Computed values

1. In3Rh2Sc3 (P-62m, no. 189): DFT-r2SCAN (remark: metallic, and in good metals electrons carry most of the heat) κ_el at 300 K from the Wiedemann–Franz relation 28 W/m-K, B/G 2.36, compressional wave velocity 4.66 km s⁻¹, transverse sound velocity 2.43 km s⁻¹, average speed of sound 2.71 km s⁻¹, T_Debye 299 K, κ_L,min 0.72 W/m-K
2. AgGa2SrZn (I-4m2, no. 119): DFT-r2SCAN (remark: metallic, and in good metals electrons carry most of the heat) electronic thermal conductivity at 300 K from the Wiedemann–Franz law (PBEsol) 37 W/m-K, B/G 2.20, compressional wave velocity 3.93 km s⁻¹, transverse sound velocity 2.09 km s⁻¹, average speed of sound 2.34 km s⁻¹, T_Debye 252 K, κ_L,min 0.59 W/m-K
3. MgSc2Zr (P4/mmm, no. 123): DFT-r2SCAN (remark: metallic, and in good metals electrons carry most of the heat) κ_el at 300 K from the Wiedemann–Franz relation 13 W/m-K, B/G 1.82, compressional wave velocity 5.36 km s⁻¹, transverse sound velocity 3.02 km s⁻¹, average speed of sound 3.36 km s⁻¹, T_Debye 348 K, κ_L,min 0.77 W/m-K
4. Cu5Zn8 (I-43m, no. 217): DFT-r2SCAN (remark: metallic, and in good metals electrons carry most of the heat) κ_el at 300 K from the Wiedemann–Franz relation 110 W/m-K, B/G 1.84, compressional wave velocity 5.09 km s⁻¹, transverse sound velocity 2.86 km s⁻¹, average speed of sound 3.18 km s⁻¹, T_Debye 405 K, κ_L,min 1.1 W/m-K; vs experiment: Debye temperature = 433 K (calorimetric, heat capacity below 4.2 K)
5. GaLi2Pd (F-43m, no. 216): DFT-r2SCAN (remark: metallic, and in good metals electrons carry most of the heat) κ_el at 300 K from the Wiedemann–Franz relation 83 W/m-K, B/G 2.48, compressional wave velocity 4.49 km s⁻¹, transverse sound velocity 2.30 km s⁻¹, average speed of sound 2.57 km s⁻¹, T_Debye 319 K, κ_L,min 0.88 W/m-K
6. NbWB2 (Amm2): DFT-r2SCAN (remark: metallic, and in good metals electrons carry most of the heat) κ_el at 300 K from the Wiedemann–Franz relation 55 W/m-K, B/G 1.51, compressional wave velocity 7.19 km s⁻¹, transverse sound velocity 4.26 km s⁻¹, average speed of sound 4.72 km s⁻¹, T_Debye 635 K, κ_L,min 1.8 W/m-K
7. Ag3Zn (P6_3/mmc, no. 194): DFT-r2SCAN (remark: metallic, and in good metals electrons carry most of the heat) κ_el at 300 K from the Wiedemann–Franz relation 140 W/m-K, B/G 4.47, compressional wave velocity 3.72 km s⁻¹, transverse sound velocity 1.54 km s⁻¹, average speed of sound 1.75 km s⁻¹, T_Debye 204 K, κ_L,min 0.59 W/m-K
8. Ru3Si (P4/mmm, no. 123): DFT-r2SCAN (remark: metallic, and in good metals electrons carry most of the heat) electronic thermal conductivity at 300 K from the Wiedemann–Franz law (PBEsol) 40 W/m-K, B/G 1.65, compressional wave velocity 7.20 km s⁻¹, transverse sound velocity 4.17 km s⁻¹, average speed of sound 4.62 km s⁻¹, T_Debye 586 K, κ_L,min 1.6 W/m-K
9. Nb5Ru (P4/mmm, no. 123): DFT-r2SCAN (remark: metallic, and in good metals electrons carry most of the heat) κ_el at 300 K from the Wiedemann–Franz relation 55 W/m-K, B/G 3.73, compressional wave velocity 5.46 km s⁻¹, transverse sound velocity 2.43 km s⁻¹, average speed of sound 2.74 km s⁻¹, T_Debye 316 K, κ_L,min 0.86 W/m-K
10. filled skutterudite BaP12Ru4: DFT-r2SCAN (remark: metallic, and in good metals electrons carry most of the heat) κ_el at 300 K from the Wiedemann–Franz relation 8.4 W/m-K, B/G 1.57, compressional wave velocity 7.32 km s⁻¹, transverse sound velocity 4.30 km s⁻¹, average speed of sound 4.76 km s⁻¹, T_Debye 565 K, κ_L,min 1.4 W/m-K
11. Sc2SiSe (R-3m): DFT-r2SCAN (remark: metallic, and in good metals electrons carry most of the heat) κ_el at 300 K from the Wiedemann–Franz relation 33 W/m-K, B/G 1.64, compressional wave velocity 6.03 km s⁻¹, transverse sound velocity 3.50 km s⁻¹, average speed of sound 3.88 km s⁻¹, T_Debye 421 K, κ_L,min 0.96 W/m-K
12. IrSi3Y (I4mm, no. 107): DFT-r2SCAN (remark: metallic, and in good metals electrons carry most of the heat) κ_el at 300 K from the Wiedemann–Franz relation 29 W/m-K, B/G 2.12, compressional wave velocity 5.64 km s⁻¹, transverse sound velocity 3.03 km s⁻¹, average speed of sound 3.39 km s⁻¹, T_Debye 392 K, κ_L,min 0.98 W/m-K
13. LaNi4P3 (P4/mmm): DFT-r2SCAN (remark: metallic, and in good metals electrons carry most of the heat) κ_el at 300 K from the Wiedemann–Franz relation 18 W/m-K, B/G 3.67, compressional wave velocity 5.24 km s⁻¹, transverse sound velocity 2.34 km s⁻¹, average speed of sound 2.64 km s⁻¹, T_Debye 322 K, κ_L,min 0.92 W/m-K
14. Y3O (P6322): DFT-r2SCAN (remark: metallic, and in good metals electrons carry most of the heat) κ_el at 300 K from the Wiedemann–Franz relation 7.5 W/m-K, B/G 1.73, compressional wave velocity 4.94 km s⁻¹, transverse sound velocity 2.82 km s⁻¹, average speed of sound 3.14 km s⁻¹, T_Debye 327 K, κ_L,min 0.72 W/m-K
15. AlGeN2Ti4 (P-6m2, no. 187): DFT-r2SCAN (remark: metallic, and in good metals electrons carry most of the heat) κ_el at 300 K from the Wiedemann–Franz relation 33 W/m-K, B/G 1.47, compressional wave velocity 8.04 km s⁻¹, transverse sound velocity 4.80 km s⁻¹, average speed of sound 5.31 km s⁻¹, T_Debye 675 K, κ_L,min 1.8 W/m-K
16. ScZrP2 (P4/mmm): DFT-r2SCAN (remark: metallic, and in good metals electrons carry most of the heat) κ_el at 300 K from the Wiedemann–Franz relation 39 W/m-K, B/G 1.53, compressional wave velocity 7.22 km s⁻¹, transverse sound velocity 4.26 km s⁻¹, average speed of sound 4.72 km s⁻¹, T_Debye 531 K, κ_L,min 1.2 W/m-K
17. InMgRh2 (Fm-3m, no. 225): DFT-r2SCAN (remark: metallic, and in good metals electrons carry most of the heat) κ_el at 300 K from the Wiedemann–Franz relation 190 W/m-K, B/G 1.95, compressional wave velocity 5.33 km s⁻¹, transverse sound velocity 2.94 km s⁻¹, average speed of sound 3.28 km s⁻¹, T_Debye 391 K, κ_L,min 1.0 W/m-K
18. In3NiPt2Sc3 (P-62m, no. 189): DFT-r2SCAN (remark: metallic, and in good metals electrons carry most of the heat) κ_el at 300 K from the Wiedemann–Franz relation 19 W/m-K, B/G 2.61, compressional wave velocity 4.39 km s⁻¹, transverse sound velocity 2.21 km s⁻¹, average speed of sound 2.48 km s⁻¹, T_Debye 279 K, κ_L,min 0.70 W/m-K
19. Si2V3 (P4/mbm, no. 127): DFT-r2SCAN (remark: metallic, and in good metals electrons carry most of the heat) electronic thermal conductivity at 300 K from the Wiedemann–Franz law (PBEsol) 11 W/m-K, B/G 1.39, compressional wave velocity 8.17 km s⁻¹, transverse sound velocity 4.95 km s⁻¹, average speed of sound 5.47 km s⁻¹, T_Debye 692 K, κ_L,min 1.8 W/m-K
20. C3MoTi3 (Cmcm, no. 63): DFT-r2SCAN (remark: metallic, and in good metals electrons carry most of the heat) κ_el at 300 K from the Wiedemann–Franz relation 18 W/m-K, B/G 1.55, compressional wave velocity 8.87 km s⁻¹, transverse sound velocity 5.22 km s⁻¹, average speed of sound 5.79 km s⁻¹, T_Debye 769 K, κ_L,min 2.1 W/m-K
21. AuGa2LaPt (P4/nmm, no. 129): DFT-r2SCAN (remark: metallic, and in good metals electrons carry most of the heat) κ_el at 300 K from the Wiedemann–Franz relation 18 W/m-K, B/G 4.03, compressional wave velocity 3.73 km s⁻¹, transverse sound velocity 1.61 km s⁻¹, average speed of sound 1.82 km s⁻¹, T_Debye 199 K, κ_L,min 0.52 W/m-K
22. IrPtSi2 (Pmc2_1, no. 26): DFT-r2SCAN (remark: metallic, and in good metals electrons carry most of the heat) κ_el at 300 K from the Wiedemann–Franz relation 32 W/m-K, B/G 2.02, compressional wave velocity 5.30 km s⁻¹, transverse sound velocity 2.90 km s⁻¹, average speed of sound 3.23 km s⁻¹, T_Debye 393 K, κ_L,min 1.0 W/m-K
23. Al5CuNi4 (P4/mmm, no. 123): DFT-r2SCAN (remark: metallic, and in good metals electrons carry most of the heat) κ_el at 300 K from the Wiedemann–Franz relation 110 W/m-K, B/G 2.08, compressional wave velocity 6.78 km s⁻¹, transverse sound velocity 3.67 km s⁻¹, average speed of sound 4.10 km s⁻¹, T_Debye 533 K, κ_L,min 1.5 W/m-K
24. AsNiTa2 (P2_1/m, no. 11): DFT-r2SCAN (remark: metallic, and in good metals electrons carry most of the heat) κ_el at 300 K from the Wiedemann–Franz relation 19 W/m-K, B/G 2.23, compressional wave velocity 5.15 km s⁻¹, transverse sound velocity 2.73 km s⁻¹, average speed of sound 3.05 km s⁻¹, T_Debye 367 K, κ_L,min 0.96 W/m-K
25. MoPd5 (P-62m, no. 189): DFT-r2SCAN (remark: metallic, and in good metals electrons carry most of the heat) κ_el at 300 K from the Wiedemann–Franz relation 16 W/m-K, B/G 3.87, compressional wave velocity 4.96 km s⁻¹, transverse sound velocity 2.17 km s⁻¹, average speed of sound 2.45 km s⁻¹, T_Debye 297 K, κ_L,min 0.86 W/m-K
26. L21 Au2InZr: DFT-r2SCAN (remark: metallic, and in good metals electrons carry most of the heat) κ_el at 300 K from the Wiedemann–Franz relation 29 W/m-K, B/G 5.30, compressional wave velocity 3.67 km s⁻¹, transverse sound velocity 1.43 km s⁻¹, average speed of sound 1.62 km s⁻¹, T_Debye 179 K, κ_L,min 0.50 W/m-K
27. Zr2PdCu3In2 (P-4m2): DFT-r2SCAN (remark: metallic, and in good metals electrons carry most of the heat) κ_el at 300 K from the Wiedemann–Franz relation 38 W/m-K, B/G 2.66, compressional wave velocity 4.80 km s⁻¹, transverse sound velocity 2.40 km s⁻¹, average speed of sound 2.70 km s⁻¹, T_Debye 314 K, κ_L,min 0.82 W/m-K
28. HfPd2Cu (I4/mmm): DFT-r2SCAN (remark: metallic, and in good metals electrons carry most of the heat) κ_el at 300 K from the Wiedemann–Franz relation 70 W/m-K, B/G 2.66, compressional wave velocity 4.68 km s⁻¹, transverse sound velocity 2.35 km s⁻¹, average speed of sound 2.63 km s⁻¹, T_Debye 316 K, κ_L,min 0.85 W/m-K
29. Al3CuLa (I4mm, no. 107): DFT-r2SCAN (remark: metallic, and in good metals electrons carry most of the heat) κ_el at 300 K from the Wiedemann–Franz relation 51 W/m-K, B/G 1.49, compressional wave velocity 5.82 km s⁻¹, transverse sound velocity 3.47 km s⁻¹, average speed of sound 3.84 km s⁻¹, T_Debye 424 K, κ_L,min 0.98 W/m-K
30. ScNiCu (Cmcm): DFT-r2SCAN (remark: metallic, and in good metals electrons carry most of the heat) κ_el at 300 K from the Wiedemann–Franz relation 36 W/m-K, B/G 2.81, compressional wave velocity 5.40 km s⁻¹, transverse sound velocity 2.65 km s⁻¹, average speed of sound 2.98 km s⁻¹, T_Debye 364 K, κ_L,min 1.0 W/m-K
31. Al3Hf2W (R-3m, no. 166): DFT-r2SCAN (remark: metallic, and in good metals electrons carry most of the heat) κ_el at 300 K from the Wiedemann–Franz relation 24 W/m-K, B/G 1.45, compressional wave velocity 5.48 km s⁻¹, transverse sound velocity 3.28 km s⁻¹, average speed of sound 3.63 km s⁻¹, T_Debye 417 K, κ_L,min 1.0 W/m-K
32. AsLaORh (P4/nmm, no. 129): DFT-r2SCAN (remark: metallic, and in good metals electrons carry most of the heat) κ_el at 300 K from the Wiedemann–Franz relation 8.8 W/m-K, B/G 2.21, compressional wave velocity 4.54 km s⁻¹, transverse sound velocity 2.41 km s⁻¹, average speed of sound 2.69 km s⁻¹, T_Debye 304 K, κ_L,min 0.75 W/m-K